Simulation summary

Formula, Symmetry, experimental value, Method, Result
Ti₆MnFe₅, Cmmm, -, DFT (r2SCAN), plasma energy ħω_p 4.27 eV; √⟨v_F²⟩ 6.45 ×10⁵ m/s; λ × ρ0 17.6 ×10⁻¹⁶ Ω m²; minimum plasma energy ħω_p 4.08 eV; highest plasma frequency ωp in any direction 4.37 eV; ρ0λ along the best axis 16.8 ×10⁻¹⁶ Ω m²
CeAuSiH, P3̄m1, -, DFT (r2SCAN), magnetization M 0.00 μ_B/atom
Tl₂CaSnCl₆, R3, -, r2SCAN+rVV10, heat of formation -1.66 eV/atom
C13H9NO3, P-1, -, r2SCAN+rVV10, electron occupation of the 2p subshell per carbon atom 2.7; occupied C 2p band center relative to the valence band maximum -4.83 eV; electron occupation of the 1s subshell per hydrogen atom 0.7; occupied H 1s band center relative to the valence band maximum -5.92 eV; electron occupation of the 2p subshell per oxygen atom 4.5; occupied O 2p band center relative to the valence band maximum -4.26 eV
Zr₄GaSn, P4/mcc, -, DFT (r2SCAN), unsigned quadrupole coupling constant (QCC) of Ga 30.3 MHz; highest Ga NQR frequency 15.1 MHz; electric field gradient Vzz at Sn 18.2 ×10²¹ V/m²; (Vxx − Vyy)/Vzz at the Sn site 0.00
TiTa6W2, C2/m, -, DFT (r2SCAN), heat of formation -0.03 eV/atom
half-Heusler NbIrGe, -, NbIrGe (Pnma): volume 15.52 Å³/atom (diffraction), DFT (r2SCAN), volume per atom 17.9 Å^3/atom
KLiPu₂O₄, Cmcm, -, DFT (r2SCAN), splitting between the top valence band and the next same-spin band 0.00 eV
barium ditelluride, I4/mcm, -, r2SCAN+rVV10, elastic constant C11 51.9 GPa; elastic constant C12 32.5 GPa; elastic constant C13 20.8 GPa; elastic constant C33 49.9 GPa; elastic constant C44 19.4 GPa; elastic constant C66 31.1 GPa
La₃TiBi₅, P6₃/mcm, -, r2SCAN+rVV10, optical reflectivity R at 450 nm 53 %; optical reflectivity R at 550 nm 49 %; optical reflectivity R at 633 nm 51 %; optical reflectivity R at 650 nm 52 %
PrMn₇O₁₂, C2/m, -, r2SCAN+U, σ_abs/V for a small spherical nanoparticle in water at λ = 400–700 nm 11 μm²/μm³; σ_abs/V for a small spherical nanoparticle in water at λ = 700–1350 nm 21 μm²/μm³
Sc6InSn, P4/mmm, -, DFT (r2SCAN), shortest Sc–In bond length 3.19 Å; closest Sc–Sc contact distance 3.19 Å; shortest Sc–Sn bond length 3.20 Å
Ni₂Fe₃Nb(PO₄)₆, R3, -, r2SCAN+U, volume per atom 12.1 Å^3/atom
Ca₅Pd₆P₆, Pmma, -, DFT (r2SCAN), Fermi-level DOS projected onto Ca 3d orbitals (per eV per Ca atom) 0.19; Fermi-level DOS projected onto Pd 4d orbitals (per eV per Pd atom) 0.29; Fermi-level DOS projected onto P 3p orbitals (per eV per P atom) 0.42
C6H6AgClO4, Cmcm, -, r2SCAN+rVV10, K0 23 GPa
Rb₃Ca₂PbBr₉, P3̄m1, -, r2SCAN+rVV10, hole effective mass in the ab plane 4.0 m_0; effective mass of holes in the c direction 14 m_0